DFT results

When C (Fd-3m) is measured, a = 3.57 Å (cubic, 298 K). At the PBEsol level, cubic diamond (C) shows a unit-cell parameter a of 3.554 Å.
As measured, Pd2ZrSn (Fm-3m) has a = 6.561 Å (cubic MnCu2Al-type full Heusler, 300 K, powder XRD). At the revPBE+D3 level, L21 Pd2ZrSn shows a unit-cell parameter a of 6.519 Å.
Measurements on ZrSnS3 (Pnma) find a band gap of 1.16 eV (powder, optical measurement). At the HSEsol level, orthorhombic zirconium tin sulfide (ZrSnS3) (Pnma, No. 62) shows a theoretical electronic band gap of 1.4 eV.
According to HSEsol, scheelite-type BaMoO4 (I4_1/a, No. 88) has a maximum phonon frequency at Γ with the non-analytical term correction of 949 cm-1.
As measured, B1 N1 (F-43m) has a volume of 5.91 Å³/atom (diffraction). At the vdW-DF2 level, cubic B1 N1 (F-43m, No. 216) shows a mean atomic volume of 6 Å3/atom.
In the lab, Al2O3 (R-3c) shows an electronic permittivity of 3.1 (single crystal, 300 K). According to LDA, alpha-Al2O3 (R-3c, No. 167) has an electronic dielectric constant of 3.23.
At the G0W0 from r2SCAN, plus r2SCAN's shift by spin-orbit coupling level, Bi2CdS4 (C2/m) (on the r2SCAN+rVV10 structure) shows a theoretical electronic band gap of 1.6 eV.
In experiments on NaBr (Fm-3m), the band gap is 7.1 eV. At the r2SCANh level, rock-salt NaBr (Fm-3m, No. 225) shows a theoretical minimum vertical gap between the valence and conduction bands of 5.61 eV.
According to r2SCAN+D3, hexagonal ytterbium nickel phosphide (Yb2Ni12P7) (P-6, No. 174) has a spin magnetic moment μS on the nickel atom of 0.00 μ_B.
According to MS2, orthorhombic O3 Se1 Zn1 (Pbca, No. 61) has a theoretical electronic band gap of 4.4 eV.
According to r2SCAN0, C14 Laves phase TaFe2 has a net magnetic moment μ of 1.7 μB/atom.
Experimentally, CdF2 (Fm-3m) has a formation enthalpy of -700 kJ/mol (298 K, thermochemical tables). At the OFR2 level, fluorite CdF2 shows a formation energy from the elements of -2.2 eV/atom.
According to PBE0, CrOCl (Pmmn) has a net magnetic moment μ of 1.0 μB/atom.
Measurements on FeSi (P213) find a Debye temperature of 680 K (single crystal, from elastic constants, from measured low-temperature elastic constants). According to HSE06, naquite (FeSi) has a characteristic Debye temperature Θ of 651 K.
At the r2SCANh level, TiP-type MoC shows an incompressibility of 364 GPa.
At the HSEsol level, rhombohedral scandium chromium oxide (Sc3CrO6) (R-3, No. 148) (remark: the highest polar mode's) shows a TO phonon frequency at Γ of 655 cm-1.
According to revPBE, C15 HfMo2 has a net magnetic moment μ of 0.0 μB/atom.
At the HSEsol level, AgNbO3 (Pbcm) shows a formation energy from the elements of -2.0 eV/atom.
According to r2SCAN+rVV10, orthorhombic H4 Mg10 O18 Si3 (Pnn2, No. 34) has an energy of cohesion of 5.42 eV/atom.
When CoSb3 (Im-3) is measured, the shear modulus is 61 GPa (skutterudite, 298 K, 99% dense), the Young's modulus is 148 GPa (skutterudite, 298 K, 99% dense) and the Poisson's ratio is 0.2 (skutterudite, 298 K, 99% dense). According to r2SCAN0, cubic cobalt antimonide (CoSb3) (Im-3, No. 204) has an isotropic modulus of rigidity of 73.8 GPa, an effective isotropic Young modulus Y of 176 GPa, a ν_iso of 0.192, an elastic stiffness constant C11 of 215 GPa, an elastic stiffness constant C12 of 35.2 GPa and an elastic stiffness constant C13 of 35.2 GPa.
Experimentally, BeAl2O4 (Pnma) has a shear modulus of 158.58 GPa (olivine, 298 K, Hill average from single-crystal constants, ultrasonic pulse), a Young's modulus of 446 GPa and a Poisson's ratio of 0.3. According to r2SCAN+D4, olivine-type BeAl2O4 has an isotropic modulus of rigidity of 166 GPa, an effective isotropic Young modulus Y of 405 GPa, a ν_iso of 0.218, an elastic stiffness constant C11 of 452 GPa, an elastic stiffness constant C12 of 127 GPa and an elastic stiffness constant C13 of 111 GPa.
According to HSE06+D3, tetragonal spinel LiZnNbO4 (remark: of the electrons alone, at long wavelengths) has a n of 1.98 and a n_max − n_min of 0.0315.
At the HSE06 level, Cr7C3 (Pnma) shows a theoretical minimum vertical gap between the valence and conduction bands of 0.33 eV.
When RuP2 (Pnnm) is measured, the band gap is 0.8 eV (298 K, handbook value). At the HSEsol level, marcasite-type RuP2 shows a theoretical electronic band gap of 1.0 eV.